## ZrAlSb (#129)
r2SCAN+rVV10 results
formation energy: -0.5 eV per atom

## LaNiGaGe2 (#44)
DFT-r2SCAN results
formation energy: -0.7 eV per atom

## glaserite-type Cs3NaMo2O8
DFT-r2SCAN results
formation energy: -2.3 eV per atom
measured: formation enthalpy -3000 kJ/mol for Cs3NaMo2O8 (glaserite type, powder, 298.15 K, solution calorimetry in 2 M HNO3)

## monoclinic Li2SnO3 (#15)
DFT-r2SCAN results
formation energy: -2.1 eV per atom

## VCu2Ga5 (#139)
DFT-r2SCAN results
formation energy: -0.1 eV per atom

## MgBe2N2 (#62)
r2SCAN+rVV10 results
formation energy: -1.1 eV per atom

## Li2HfCu (#129)
DFT-r2SCAN results
formation energy: 0.0 eV per atom

## YNiSi (#62)
DFT-PBE results
formation energy: -0.8 eV per atom

## BaCu (#166)
r2SCAN+rVV10 results
formation energy: 0.0 eV per atom

## Y3Zr7Pt6 (#38)
DFT-r2SCAN results
formation energy: -0.9 eV per atom

## K3WP3 (Pnma)
r2SCAN+rVV10 results
formation energy: -0.4 eV per atom

## Fe6SiP2 (#189)
DFT-r2SCAN results
formation energy: -0.2 eV per atom

## MgSb2F12 (#148)
r2SCAN+rVV10 results
formation energy: -2.8 eV per atom

## TaNb4Te3S (Cm)
r2SCAN+rVV10 results
formation energy: -0.5 eV per atom

## Th3Ir3Sn2Ge (#38)
DFT-PBEsol results
formation energy: -0.9 eV per atom

## GaHf11N12 (#156)
DFT-r2SCAN results
formation energy: -1.8 eV per atom

## PdS6Cl2 (P21/c)
vdW-DF3-opt2 results
formation energy: -0.2 eV per atom

## Hf2TcOs (#225)
DFT-r2SCAN results
formation energy: -0.7 eV per atom

## Cs3CdBr4Cl (I4/mcm)
r2SCAN+rVV10 results
formation energy: -1.8 eV per atom

## YBi3O4Cl4 (#25)
r2SCAN+D4 results
formation energy: -2.0 eV per atom

## Ti4CH3 (#166)
r2SCAN+rVV10 results
formation energy: -0.6 eV per atom

## Ni11Bi3As10 (#11)
DFT-r2SCAN results
formation energy: -0.2 eV per atom

## RbPt (#194)
DFT-PBE results
formation energy: 0.0 eV per atom

## LiCu4Cl5 (#82)
r2SCAN+rVV10 results
formation energy: -0.9 eV per atom